orthorhombic AlB2N3 [Cmc2_1, No. 36], (010) biaxial strain, ε = +1.6% by DFT (r2SCAN) → average volume per atom 7.4 Å³/atom
tetragonal Ag2PbSnSe4 [I-4, No. 82] by PET-OMat-S (machine-learned potential) → average volume per atom 31.4 Å³/atom
monoclinic In2GeHfO7 [Cm, No. 8] by DFT (PBEsol) → average volume per atom 14.0 Å³/atom
cubic Mg2CuCd [Fm-3m, No. 225] by SCAN → average volume per atom 17.4 Å³/atom
hexagonal Na3Sb [P63/mmc], +1.6% biaxial strain in the (0001) plane by DFT (PBEsol) → average volume per atom 29.8 Å³/atom; vs experimental value: unstrained Na3Sb (P63/mmc): volume = 29.48 Å³/atom (diffraction)
rhombohedral ordered Ga0.2Sc0.4In0.4N [R3m, No. 160] by DFT (PBE) → average volume per atom 11.8 Å³/atom
trigonal CaZnO2 [P3m1, No. 156], (0001) biaxial strain, ε = +1% by PET-OMat-S (machine-learned potential) → average volume per atom 12.2 Å³/atom
rhombohedral Sb2Se3 [R-3m, No. 166] by DFT-LDA → average volume per atom 25.6 Å³/atom; vs experimental value: Sb2Se3 (Pnma): volume = 26.92 Å³/atom (diffraction)
monoclinic ordered In0.875Al0.125P0.75Sb0.25 [Pm, No. 6] by DFT (r2SCAN) → average volume per atom 27.2 Å³/atom
trigonal ordered Ga0.75Al0.25As [P3m1, No. 156], under uniaxial strain of -1.5% in the [0001] direction by DFT (PBE) → average volume per atom 23.5 Å³/atom
orthorhombic ordered Cd0.5Zn0.5HF [Cmmm, No. 65], at p = 5 GPa by optB88-vdW → average volume per atom 11.3 Å³/atom
6H-SiC, (11-20) biaxial strain, ε = +2.4% by PET-OMat-S (machine-learned potential) → average volume per atom 10.9 Å³/atom; vs experimental value: unstrained SiC (6-layer polytype, P63mc): volume = 10.36 Å³/atom (diffraction)
MoAg [Cmmm] by DFT (r2SCAN) → average volume per atom 16.2 Å³/atom
tetragonal Na2HgO2 [I4/mmm, No. 139] by DFT-LDA → average volume per atom 14.1 Å³/atom; vs experimental value: volume = 15.58 Å³/atom (diffraction)
rhombohedral Sc2YInO6 [R3, No. 146], (0001) biaxial strain, ε = +1.5% by DFT (r2SCAN) → average volume per atom 12.8 Å³/atom
tetragonal ordered HgS0.8Te0.2 [I-4m2, No. 119] by DFT (PBEsol) → average volume per atom 27.2 Å³/atom
face-centered tetragonal In, (001) biaxial strain, ε = +1.2% by PET-MAD-S 1.6 (machine-learned potential) → average volume per atom 26.2 Å³/atom; vs experimental value: unstrained In (I4/mmm): volume = 26.14 Å³/atom (diffraction)
monoclinic MgLa2TiO6 [P2_1/c, No. 14], at p = 12 GPa by DFT (PBE) → average volume per atom 11.7 Å³/atom; vs experimental value: MgLa2TiO6 (P21/c) at ambient pressure: volume = 12.10 Å³/atom (diffraction)
trigonal PtNiTe2 [P-3m1, No. 164], under uniaxial strain of +1.5% in the [1-100] direction by PET-OMat-S (machine-learned potential) → average volume per atom 20.4 Å³/atom
rock-salt HfN [Fm-3m, No. 225] by DFT (PBE) → average volume per atom 11.8 Å³/atom; vs experimental value: volume = 11.53 Å³/atom (diffraction)
monoclinic ordered In0.75Al0.25P0.5As0.5 [Cm, No. 8] by CHGNet 0.3.0 (machine-learned potential) → average volume per atom 26.1 Å³/atom
Fe3TeO6 [R3] by SevenNet-l3i5 (machine-learned potential) → average volume per atom 11.6 Å³/atom
Re3N2S3 [P-62m] by DFT (PBEsol) → average volume per atom 12.5 Å³/atom
monoclinic HfTaNb2N4 [P2/m, No. 10], at p = 2.5 GPa by DFT (PBEsol) → average volume per atom 10.7 Å³/atom
hexagonal AlB3N4 [P-6m2, No. 187], at p = 8 GPa by GFN1-xTB (tight binding) → average volume per atom 9.1 Å³/atom
ZnSO4 [F-43m] by DFT (PBEsol) → average volume per atom 19.7 Å³/atom; vs experimental value: ZnSO4 (Pnma): volume = 11.48 Å³/atom (diffraction)
VPtNi [Imm2], +2% uniaxial strain along [100] by DFT (PBE) → average volume per atom 13.3 Å³/atom
diamond-cubic Ge, at p = 1.5 GPa by DFT (PBE) → average volume per atom 23.6 Å³/atom; vs experimental value: Ge (Fd-3m) at ambient pressure: volume = 22.63 Å³/atom (diffraction)
rock-salt AlN by MACE-MPA-0 (machine-learned potential) → average volume per atom 8.3 Å³/atom; vs experimental value: AlN (P63mc): volume = 10.43 Å³/atom (diffraction)
tetragonal FeGa2Te4 [P-42m, No. 111], (001) biaxial strain, ε = +1% by DFT (PBE) → average volume per atom 31.4 Å³/atom
polarite (BiPd), (001) biaxial strain, ε = -0.5% by PET-OMAD-S (machine-learned potential) → average volume per atom 20.8 Å³/atom; vs experimental value: unstrained BiPd (Cmc21): volume = 20.90 Å³/atom (diffraction)
NbSnSe2Te2 [P2/m], -1.5% biaxial strain in the (001) plane by rev-vdW-DF2 → average volume per atom 28.0 Å³/atom